Computed values

formula & symmetry & system & method & remark & top optical phonon [cm⁻¹] & experiment \\
\hline
Sc3InN4 & Pm-3m & at 10 GPa & r²SCAN & without LO-TO splitting & 580 & - \\
Ba2AgSb & Fm-3m & +3.38% shear strain between [110] and [001] & revPBE+D3(BJ) & without LO-TO splitting & 112 & - \\
Al1 Pt1 Ru1 Ti1 & P4mm, no. 99 & - & SevenNet-l3i5 (machine-learned potential) & without LO-TO splitting & 377 & - \\
lead selenide & - & 2D form, in-plane strain: +2%, biaxial & PW91 & without LO-TO splitting & 176 & - \\
germanium & - & - & GGA-PBE & without LO-TO splitting & 272 & highest zone-centre phonon = 301 cm⁻¹ (Raman spectroscopy) \\
N6 W5 Zr1 & C2/m, no. 12 & - & MACE-MPA-0 (machine-learned potential) & without LO-TO splitting & 654 & - \\
B20 CoSi & P213 & - & GGA-PBEsol & without LO-TO splitting & 441 & highest zone-centre phonon = 420 cm⁻¹ (single crystal, infrared reflectivity) \\
Al1 La2 O6 Ru1 & Fm$\bar{3}$m, no. 225 & - & MACE-MPA-0 (machine-learned potential) & without LO-TO splitting & 712 & - \\
Ge3 Si5 & Cmm2, no. 35 & - & optB88-vdW & without LO-TO splitting & 474 & - \\
Mo1 S6 W1 & Cmmm, no. 65 & - & PET-OMAD-S (machine-learned potential) & without LO-TO splitting & 499 & - \\
trigonal Te & P3121 & at 8 GPa & LDA & without LO-TO splitting & 116 & Te (P3221) at ambient pressure: highest zone-centre phonon = 142 cm⁻¹ (Raman) \\
Mg4 O8 Si1 Sn1 & C2/m, no. 12 & - & GGA-PBE & without LO-TO splitting & 677 & - \\
Ge3 Pb1 Sn4 & P3m1, no. 156 & - & SevenNet-l3i5 (machine-learned potential) & without LO-TO splitting & 205 & - \\
Hf1 O6 Pb2 Ti1 & I4mm, no. 107 & - & GGA-PBEsol & without LO-TO splitting & 812 & - \\
rock salt zinc telluride & Fm$\bar{3}$m, no. 225 & - & GGA-PBEsol & without LO-TO splitting & 83 & ZnTe (zinc blende, F-43m): highest zone-centre phonon = 177 cm⁻¹ (single crystal, 300 K, off-resonance Raman) \\
cubic titanium carbide & - & biaxially strained by +1.5% in the (001) plane & MEAM (force field) & without LO-TO splitting & 729 & - \\